a B31 MnP(001) slab (5.8 Å slab) was studied in SevenNet-0 (machine-learned potential), where its surface energy equals 1.46 J/m2.
A two-dimensional crystal of monoclinic ZrSnS₄ in P2/m, No. 10 (thickness 1 layer) was studied in PBE+D3(BJ), where its cleavage energy equals 0.35 J/m2.
Within rev-vdW-DF2, a two-dimensional crystal of orthorhombic ordered W₀.₅Mo₀.₅Te₂ in Pmma, No. 51 (thickness 1 layer) is found to have a cleavage energy of 0.37 J/m2.
Within RPBE, monoclinic ordered Ga₀.₇₅In₀.₂₅P in Cm, No. 8 is found to have a volume of 23.2 A^3/atom.
orthorhombic ordered Si₀.₅Ge₀.₅ in Iba2, No. 45 was studied in SevenNet-l3i5 (machine-learned potential), where its volume equals 20.0 A^3/atom.
an orthorhombic Ta₃MoCo₂(110) slab in Fmm2, No. 42 (6.4 Å slab) was studied in r²SCAN, where its density of states within about 0.2 eV of the Fermi energy equals 1.083 states/eV per atom.
a tetragonal LiGaS₂(110) slab in I4̄2d, No. 122 (8.0 Å slab) was studied in PBE, where its ionization potential (IP) equals 6.35 eV.
Within PBEsol, monoclinic ZnCd₄S₄Se in Cm, No. 8 is found to have a m_e* of 0.11 m_0.
a hexagonal close-packed Ge(0001) slab (10.0 Å slab) was studied in PBEsol, where its average nearest-neighbor distance equals 2.843 Å, its slab thickness d between the centres of the outermost atoms equals 7.367 Å and its smallest interatomic separation equals 2.843 Å.
orthorhombic ordered Ge₀.₂Si₀.₈ in Imma, No. 74 was studied in r²SCAN, where its cell length a equals 3.875 Å, its b equals 3.878 Å and its cell length c equals 27.38 Å.
The As(Ge) defect (next to 2 Ge, 1 Ir and 5 Pt) in monoclinic IrPt₃Ge₂Si₂ in Pm, No. 6 (doped with 25% arsenic) was studied in PBE, where its density of states within about 0.4 eV of the Fermi energy equals 0.305 states/eV per atom.
Within PET-OMat-S (machine-learned potential), a neutral S vacancy (site 3 of 4) in Zr3PtS4Te4 in Pm (24-atom cell, from the pure elements) (remark: doubtful: it includes the strain energy of another functional's geometry) is found to have a ΔE_f of 3.43 eV.
Within PBE, a wurtzite CdS(112̄0) slab in P6₃mc, No. 186 (8.4 Å slab) is found to have a surface energy of 0.31 J/m2.
A two-dimensional crystal of tetragonal LaOI in P4/nmm, No. 129 (2-layer stack) was studied in vdW-DF-cx, where its calculated VBM–CBM gap equals 3.31 eV. As measured, bulk LaOI (P4/nmm) has an optical gap of 4.82 eV (powder, diffuse reflectance edge).
A two-dimensional crystal of rhombohedral B₄N₃P in R3̄m, No. 166 (2-layer stack) was studied in LDA, where its electron affinity χ equals 3.50 eV.
Within LDA, hexagonal NbMoSe₄ in P6̄m2, No. 187 (remark: doubtful) is found to have a density of states within about 0.4 eV of the Fermi energy of 0.382 states/eV per atom.
Within r²SCAN, the Bi(Si) defect (site 5 of 5) in monoclinic Si₅C₃Ge₂ in Cm, No. 8 (1 out of 15) (remark: doubtful) is found to have a ΔE_sub of 2.45 eV.
The Zr(Hf) defect in rhombohedral Hf₂AuAl₃ in R3̄m, No. 166 (doped with 25% zirconium) was studied in LDA, where its cell length a equals 5.248 Å, its cell length c equals 12.62 Å, its average distance from the dopant site to its 16 nearest neighbors equals 3.095 Å and its relative change in volume per atom equals 0.491 %.
Within PBE, a tetragonal Sr₂ZrSnO₆(100) slab in I4/m, No. 87 (5.8 Å slab) is found to have an ionization potential (IP) of 5.38 eV.
Within PBE+D3(BJ), a two-dimensional crystal of orthorhombic NaSbSeTe in Pmn2₁, No. 31 (2-layer stack) is found to have an ionization potential (IP) of 4.66 eV.
Within PET-OMat-S (machine-learned potential), the (100) surface of CoNiSi4 in C2/m (18.5 Å film) is found to have a surface energy of 1.30 J/m2.
Within PBE+D3(BJ), WMo3S6Se2 in Cm is found to have a cell length a of 25.16 Å, a b of 3.182 Å and a cell length c of 5.505 Å.
Within PBEsol, the Cd(Pb) defect in rhombohedral Ga₄PbSi in R3m, No. 160 (1 out of 4) is found to have a density of states within about 0.4 eV of the Fermi energy of 0.404 states/eV per atom.
TiSnO4 in I-4m2 was studied in PBEsol, where its volume equals 12.7 A^3/atom.
Within PBEsol, a film with its surfaces parallel to the (001) planes of AuSn₄ (~10 Å thick, outermost Sn replaced by Bi) is found to have a density of states within about 0.2 eV of the Fermi energy of 0.381 states/eV per atom.
LaZn2Pt3 in Cmmm was studied in PBEsol, where its ΔE_f equals -0.77 eV atom⁻¹.
a monoclinic Ga₂O₃(100) slab (18.2 Å slab) was studied in MACE-MPA-0 (machine-learned potential), where its surface energy equals 0.44 J/m2.
The In(Cd) defect in orthorhombic RbYCdN₂ in Pmm2, No. 25 (1 out of 6) was studied in PBE, where its calculated energy separation between the highest filled and lowest empty states equals 0.000 eV.
A sheet of In2TeSe was studied in r²SCAN (remark: doubtful: it includes the strain energy of another functional's geometry), where its E_mix (reference: InSe and InTe sheets of the same type) equals 2.313 meV atom⁻¹.
The (001) surface of rock-salt TiN in Fm-3m (6.4 Å film) was studied in LDA (VWN) (remark: doubtful: it includes the strain energy of another functional's geometry), where its surface energy equals 1.78 J/m2.
Within PBE0, the In(Pb) defect (site 2 of 2) in rhombohedral Pb₂SnTiO₆ in R3m, No. 160 (1 out of 6) (remark: doubtful: the moment doesn't fit the electron count, so bands are partly filled on this k-mesh) is found to have a calculated largest energy gap near the Fermi level of 0.772 eV, a calculated energy separation between the highest filled and lowest empty states of 0.000 eV, a total magnetic moment per cell of 0.778 μB and a largest local spin magnetic moment μ_spin of 0.379 μB.
tetragonal CaZnBiF in P4/nmm, No. 129 was studied in LDA, where its ΔE_f equals -1.72 eV atom⁻¹.